LDA predicts that the (110) surface of MgSc2Ni (P4/mmm) (4.5 Å film) has an electronic DOS in a window of about ±0.2 eV centered on the Fermi energy of 1.007 states/eV per atom. LDA predicts that an Al atom occupying an In lattice site (AlIn) in CuAu-ordered CuInS<sub>2</sub> (1 in 8) (remark: doubtful: it includes the strain energy of another functional's geometry) has a substitution energy of -1.30 eV. r2SCAN+SOC gives a Sn atom occupying an Al lattice site (SnAl) in hexagonal Sc<sub>3</sub>RhAl<sub>3</sub>Si<sub>2</sub> (P-62m) (1 in 9) an electronic DOS in a window of about ±0.4 eV centered on the Fermi energy of 0.359 states/eV per atom. r²SCAN gives the (0001) surface of trigonal Pd<sub>2</sub>Ga<sub>2</sub>Al (P-3m1) (10.3 Å film) an electron work function of 4.39 eV. PET-OMAD-S (machine-learned potential) predicts that a neutral Te vacancy (site 3 of 7) in CdZn7SeTe7 (Pm) (32-atom cell, from the pure elements) has an E<sub>form</sub> of 3.06 eV. GGA-PBEsol predicts that Ta substituting for Nb in NbSi4C5 (P3m1) (1 in 7) has an electronic DOS in a window of about ±0.4 eV centered on the Fermi energy of 0.235 states/eV per atom. r²SCAN predicts that trigonal BaSr<sub>4</sub>Ta<sub>4</sub>O<sub>15</sub> (P3m1) has a ΔH<sub>f</sub> of -3.35 eV/atom. GGA-PBEsol gives a Si atom occupying a Ge lattice site (SiGe) (site 1 of 3) in orthorhombic La<sub>2</sub>Cu<sub>3</sub>MnGe<sub>4</sub> (C222) (1 in 12) an electronic DOS in a window of about ±0.4 eV centered on the Fermi energy of 0.435 states/eV per atom, a spin polarization near the Fermi level of -12.29 %, a cell spin magnetic moment of 11.16 μB and a maximum spin magnetic moment on a single atom of 3.337 μB. GGA-PBEsol predicts that the (10-10) surface of trigonal Rb<sub>2</sub>LiTiCl<sub>6</sub> (P-3m1) (12.1 Å film) has a maximum spin magnetic moment on a single atom of 0.817 μB. optB88-vdW gives trigonal Mg<sub>3</sub>Ir<sub>2</sub>ZnSi<sub>2</sub> (P3m1) an electronic DOS in a window of about ±0.4 eV centered on the Fermi energy of 0.258 states/eV per atom. r²SCAN predicts that a neutral Pt vacancy in La4PtZn3 (P4/mmm) (32-atom cell) has a mean outward displacement of first-shell atoms from the defect site of 0.017 Å and a greatest distance moved by any host atom of 0.053 Å. HSE gives hexagonal Mg<sub>14</sub>NbGa (P-6m2) an electronic DOS in a window of about ±0.4 eV centered on the Fermi energy of 0.352 states/eV per atom. rMS-RPBEl gives MnP-type PdSi (Pnma) a volume of 14.7 A^3/atom. In the lab, it shows a volume of 14.51 Å³/atom (diffraction). r²SCAN gives the (100) surface of tetragonal Fe<sub>2</sub>AlB<sub>2</sub> (P4/mbm) (8.3 Å film) (remark: doubtful) a surface energy of 2.76 J m⁻². HSE predicts that La2CoNiO5 (P-1) has a maximum spin magnetic moment on a single atom of 2.606 μB. HSE gives an Al atom occupying a Ni lattice site (AlNi) (site 2 of 3) in tetragonal Fe<sub>3</sub>Pt<sub>2</sub>Ni<sub>5</sub> (P4/mmm) (20% Al) an electronic DOS in a window of about ±0.4 eV centered on the Fermi energy of 0.344 states/eV per atom, a spin polarization near the Fermi level of -34.83 %, a cell spin magnetic moment of 13.09 μB and a maximum spin magnetic moment on a single atom of 3.397 μB. vdW-DF predicts that the (100) surface of LaHf2Ir2 (I4/mmm) (8.9 Å film) has an electron work function of 3.05 eV. MACE-MPA-0 (machine-learned potential) gives trigonal Pt<sub>9</sub>LiAg<sub>2</sub> (P-3m1) a volume of 15.5 A^3/atom. optPBE-vdW predicts that a F atom occupying a N lattice site (FN) (site 4 of 8) in monoclinic ZnN<sub>6</sub> (C2) (8.33% F) has a cell spin magnetic moment of 2 μB and a maximum spin magnetic moment on a single atom of 0.634 μB. GGA-PBEsol predicts that a neutral Ag-site vacancy (VAg) in rhombohedral Ca<sub>4</sub>AuAg<sub>2</sub> (R-3m) (28-atom cell, from the pure elements) has an E<sub>form</sub> of 0.72 eV. rVV10 gives a neutral S-on-Mo antisite defect (SMo) (next to 2 S, 2 Se and 2 Te) in triclinic Mo<sub>4</sub>SSe<sub>3</sub>Te<sub>4</sub> (P1) (24-atom cell) (remark: doubtful: it relaxed to a cell whose proportions differ from the given one's by over 8%) a calculated electronic gap between occupied and empty levels of 0.000 eV. PBEsol+SOC gives an Ag atom occupying an Al lattice site (AgAl) in B1 AlN (1 in 27) (remark: doubtful: the moment doesn't fit the electron count, so bands are partly filled on this k-mesh) a cell spin magnetic moment of 1.438 μB, a maximum spin magnetic moment on a single atom of 0.442 μB and a largest absolute orbital contribution to an atom's magnetic moment of 0.045 μB. LDA gives the (001) surface of monoclinic ScSbO<sub>4</sub> (P2<sub>1</sub>/c) (7.9 Å film) a calculated minimum vertical band gap of 1.965 eV. r²SCAN predicts that the (110) surface of MoCo3Al2 (P4/mmm) (3.9 Å film) (remark: doubtful) has an electron work function of 4.47 eV.